{"compound": "cubic LiIn₃I₆", "space_group": "No. 225", "method": "r²SCAN+rVV10", "formation energy [eV per atom]": -0.61}
{"compound": "NiN2H6Cl2", "space_group": "Cm", "method": "a learned potential, on a structure that the potential relaxed and DFT didn't", "V_MLIP (MLIP-relaxed geometry, not DFT-relaxed) [A^3/atom]": 10.86, "energy of formation ΔEf from a machine-learned interatomic potential at the geometry optimized with that potential rather than DFT [eV per atom]": -0.583, "machine-learned force field energy above the hull of competing phases (MLFF-optimised geometry, not optimised by DFT) [meV atom⁻¹]": 45}
{"compound": "Rh2HfSn", "space_group": "Fm-3m", "method": "DFT (PBE)", "atomic volume [A^3/atom]": 17.2}
{"compound": "orthorhombic RbAuS", "space_group": "No. 63", "method": "HSEsol", "formation energy [eV per atom]": -0.80}
{"compound": "trigonal LiY₂CuSn₂", "space_group": "No. 156", "method": "DFT (r2SCAN)", "net magnetization [Bohr magnetons per atom]": 0.00}
{"compound": "orthorhombic I (iodine)", "space_group": "No. 71", "method": "DFT (PBE)", "atomic volume [A^3/atom]": 51.2, "measured": "I (Cmce): volume 42.63 Å³/atom (diffraction)"}
{"compound": "orthorhombic Th₂SnS₅", "space_group": "No. 55", "method": "r²SCAN+rVV10", "atomic volume [A^3/atom]": 23.0}
{"compound": "ScHTe", "space_group": "P-6m2", "method": "r²SCAN+rVV10", "density [g/cm3]": 5.82, "energy relative to competing phases [meV atom⁻¹]": -10, "cohesion energy [eV per atom]": 4.11}